HfCuSn (F-43m)
functional: DFT (LDA)
density of states within about 0.2 eV of the Fermi level: 0.515 states/eV per atom
mean Fermi velocity: 5.504 10⁵ m/s
shear modulus (Hill average): 64.59 GPa
Young's modulus (Hill average): 167.7 GPa
elastic constant C11: 235.6 GPa
elastic constant C12: 89.86 GPa

Ta2W2CN3 (Pm)
functional: DFT-r2SCAN
electron-phonon coupling constant λ: 0.319
electrons' mean free path at 300 K: 8.671 nm

SrCaPt3Zn (R3m), +1.5% uniaxial strain along [1-100]
functional: MACE-MPA-0 (machine-learned potential)
energy relative to the unstrained cell: 1.705 meV/atom
uniaxial stress, positive in tension: 1.834 GPa

Sr2AlAsO6 (Fm-3m)
functional: DFT-HSE06
computed band gap: 3.3 eV

Sc2GeTe (P63/mmc), ε_[11-20] = +1.2%, uniaxial
functional: DFT-PBEsol
lowest optical phonon at the zone centre (negative if imaginary): 78.54 cm⁻¹

SrSc2O4 (C2/m)
functional: rVV10
remark: doubtful
hole mass (harmonic mean over directions): 3.123 m_e

MgGa2SnN4 (I-42m)
functional: DFT-PBEsol
volume: 13 Å³/atom

Mg2SeTe (P3m1)
functional: revPBE0
computed smallest direct gap: 3.347 eV

LiNbO3-type ZnTiO3 (R3c), (0001) biaxial strain, ε = -1.5%
functional: DFT-r2SCAN
remark: without LO-TO splitting
highest zone-center phonon frequency: 800 cm-1

Cs2LiInF6 (P-3m1)
functional: DFT-r2SCAN
lowest optical phonon at the zone centre (negative if imaginary): 44.21 cm⁻¹

PbAl4Sb4S (R3m)
functional: r²SCAN+rVV10
hole mass (harmonic mean over directions): 0.264 m_e

Mo4Ag (I4/m)
functional: r²SCAN+SOC
formation energy: 0.4 eV/atom

SrTiO3 (R-3)
functional: DFT-r2SCAN
computed smallest direct gap: 4.144 eV
lab value: SrTiO3 (perovskite, Pm-3m): smallest direct gap = 3.75 eV (ellipsometry)

Rb2LiYF6 (Fm-3m)
functional: SevenNet-l3i5 (machine-learned potential)
volume: 17 Å³/atom

SrHgSi (P63/mmc), ε_[0001] = +2.4%, uniaxial
functional: PET-MAD-S 1.6 (machine-learned potential)
lowest optical phonon at the zone centre (negative if imaginary): 39.50 cm⁻¹

AgZnPO4 (I-4), (001) biaxial strain, ε = +1.6%
functional: DFT-HSE06
computed smallest direct gap: 4.324 eV
energy relative to the unstrained cell: 1.480 meV/atom
mean in-plane stress, positive in tension: 1.035 GPa